Computed values

1. AlGa3P2AsSb (Pmm2): GFN1-xTB (tight binding) isotropic aggregate V_P 4.953 km/s, polycrystalline shear wave velocity 2.690 km/s, θ_D from elastic constants 311.0 K
2. 3C-aluminium nitride, shear strain of +2.4% between the [001] and [110] directions: r2SCAN theoretical energy band gap 3.83 eV [experiment: unstrained AlN (zincblende, F-43m): band gap = 5.34 eV]
3. InAl2P2Sb (I-4m2), external pressure of 2 GPa: r2SCAN volume per atom 24.3 Å³/atom
4. Ti3In (P4/mmm): r2SCAN mass density 5.908 g/cc, mean distance to the closest neighbouring atom 2.836 Å, unit-cell edge length a 3.286 Å, cell length c 6.729 Å, mean first-shell distance at the Ti site 2.952 Å
5. Sb4Se4Br3Cl (Cm): r²SCAN+D3(BJ)-ATM volume per atom 29.8 Å³/atom
6. CdInBiTe (R3m): r2SCAN formation energy from the elements -0.30 eV/atom
7. PtAgBi2 (P-3m1): AM05 density of states within about 0.4 eV of the Fermi energy 0.376 states/eV per atom
8. Sc2C (discandium carbide) (P-3m1), -0.5% isotropic strain within the (0001) plane: WC density of states within about 0.2 eV of the Fermi energy 0.894 states/eV per atom, mean Fermi speed 2.135 10⁵ m/s, strain-induced change in total energy 0.659 meV/atom, mean biaxial stress (tension positive) -1.297 GPa
9. PbV2O6 (C2/m): GW (G₀W₀@r²SCAN) theoretical minimum direct energy gap 3.804 eV [experiment: PbV2O6 (Pnma): band gap = 2.6 eV]
10. Li3NbO4 (trilithium niobate) (I-42m): PET-OMat-S (machine-learned potential) volume per atom 11.8 Å³/atom [experiment: Li3NbO4 (C2/m): volume = 9.39 Å³/atom (20 K, diffraction)]
11. CaMg2Bi2 (P-3m1), -0.75% isotropic strain within the (0001) plane: PBEsol strain-induced change in total energy 0.946 meV/atom, mean biaxial stress (tension positive) -0.648 GPa
12. RbNa2P (Pmmn): PBEsol+D3(BJ) (remark: without LO-TO splitting) highest phonon wavenumber at q = 0 (without LO–TO splitting) 250 cm-1
13. Cd3Zn2Sn (P4/mmm): HISS volume per atom 20.7 Å³/atom
14. LiICl2 (P6_3/mmc): rMS-RPBEl orientationally averaged effective hole mass (harmonic average) 1.345 mₑ
15. BaZnSiGe2 (I4mm): PBEsol density of states within about 0.2 eV of the Fermi energy 0.287 states/eV per atom, Drude ħω_p (rms average over x, y and z) 6.025 eV, ħω_p,ab 7.203 eV, direction-averaged ρλ 14.34 10⁻¹⁶ Ω m², basal-plane ρλ 10.34 10⁻¹⁶ Ω m²
16. CrCo2 (Immm): MACE-MPA-0 (machine-learned potential) formation energy from the elements 0.07 eV/atom
17. Ti3C (R-3c): HSE06 min. optical phonon freq. at Γ (imag. as negative) -157.1 cm-1
18. LaLuPt2 (Amm2): r2SCAN (remark: without LO-TO splitting) highest phonon wavenumber at q = 0 (without LO–TO splitting) 134 cm-1
19. In7NP6 (I-4m2): r2SCAN volume per atom 24.0 Å³/atom
20. SrCa3S4 (Cmmm): PBEsol+D3 volume per atom 23.1 Å³/atom
21. Nb3Pd2 (I4/mmm), +1.5% biaxial strain in the (001) plane: PBEsol density of states within about 0.2 eV of the Fermi energy 0.803 states/eV per atom, strain-induced change in total energy 8.041 meV/atom, mean biaxial stress (tension positive) 5.187 GPa
22. ScWB2 (Amm2): r2SCAN mass density 9.167 g/cc, mean distance to the closest neighbouring atom 2.099 Å, unit-cell edge length a 3.095 Å, cell parameter along the b axis 3.260 Å, cell length c 8.991 Å, mean distance between the tungsten site and the 6 closest atoms 2.337 Å
23. Rb2PoCl6 (Fm-3m): PET-MAD-S 1.6 (machine-learned potential) (remark: without LO-TO splitting) highest phonon wavenumber at q = 0 (without LO–TO splitting) 310 cm-1
24. SbOF (antimony(III) oxide fluoride) (Pna2_1): PET-OMat-S+D3(BJ) (machine-learned potential) (remark: without LO-TO splitting) highest phonon wavenumber at q = 0 (without LO–TO splitting) 674 cm-1
25. Y2PdCuAl4 (Amm2): PBEsol (remark: without LO-TO splitting) highest phonon wavenumber at q = 0 (without LO–TO splitting) 361 cm-1
26. eta-AuSn4 (Ccce), uniaxial [100] strain of +1.5%: r²SCAN+rVV10 theoretical energy band gap 0.00 eV
27. InSnSb (F-43m), constrained to the InSnBi lattice: PBEsol min. optical phonon freq. at Γ (imag. as negative) 65.31 cm-1
28. Cu3CdZn2Te6 (P3m1): MACE-MPA-0 (machine-learned potential) B_0 43 GPa
29. YAgSn2S4 (P2/m), +1% uniaxial strain along [001]: r2SCAN longest Y bond length in the first coordination shell 2.773 Å, strain averaged over the two transverse directions -0.347 %
30. KH2SI (Pmma): PBEsol min. optical phonon freq. at Γ (imag. as negative) 26.22 cm-1, average high-frequency dielectric constant 2.835, polarization-averaged long-wavelength refractive index 1.684
31. CsCdTlCl6 (P312), +1.5% (0001) biaxial strain, out-of-plane dimension fixed: rev-vdW-DF2 strain-induced change in total energy 2.386 meV/atom, mean biaxial stress (tension positive) 0.682 GPa
32. Sr2Mg2HfScPd4 (C222): r2SCAN mass density 6.333 g/cc, mean distance to the closest neighbouring atom 2.826 Å, unit-cell edge length a 6.204 Å, cell parameter along the b axis 11.91 Å, cell length c 6.197 Å, mean distance between the palladium site and the 5 closest atoms 2.723 Å